Compound	Symmetry	System	Functional	Remark	Computed band gap [eV]	experiment
Au5S2Br	Cmme	-	HSE06	-	1.8	-
Y2ThGeSe3	Cc	-	r²SCAN+rVV10	-	0.5	-
Ba2BeF6	I4/mmm	-	r²SCAN0	-	10.7	-
LaBiS3	Pnma	-	HSE06+D3	-	2.1	-
BaSrBiFeO6	F-43m	-	r²SCAN+U	-	0.6	-
Fe9Ir7	Pm-3m	-	r²SCAN	-	0.0	-
Sb4O4(SO4)(OH)2	Pca21	-	HSE06	-	4.6	-
Ag3TaS4	P-43m	-	HSE06	-	2.8	-
Ta3Sb2O10F	P1	-	r²SCAN+rVV10	-	3.1	-
KAuTe2	C2/m	-	HSEsol	-	0.0	-
RbMnCl4	R-3	-	r²SCAN+U	-	1.2	-
LaIr3Be2	P6/mmm	no spin	r²SCAN	-	0.0	-
GdWO4Cl	C2/m	-	r²SCAN+rVV10	-	3.7	-
CaMg2TeO6	R3	-	DD-r²SCANH with spin-orbit coupling	-	6.4	-
ScCrS3	Pnma	-	r²SCAN	-	1.1	-
SrAl2C2	Pnma	-	r²SCAN	-	1.5	-
PmMg2Zn4	I4/mmm	-	r²SCAN	4f levels left out	0.0	-
Be3VN3	P-6m2	-	HSE06	-	1.4	-
Zr3ON2S2	R-3m	-	r²SCAN+rVV10	-	1.0	-
LiHoO2	R-3m	-	r²SCAN	4f levels left out	5.0	-
TlAl3Te6	Pm	-	r²SCAN	-	0.7	-
WSBr4	I4	-	HSE06	-	2.2	-
SrBiO2Br	I4mm	-	r²SCAN+rVV10	-	2.3	-
cotunnite-type SnCl2	-	-	HSE06	-	3.9	band gap = 3.9 eV (300 K, diffuse reflectance)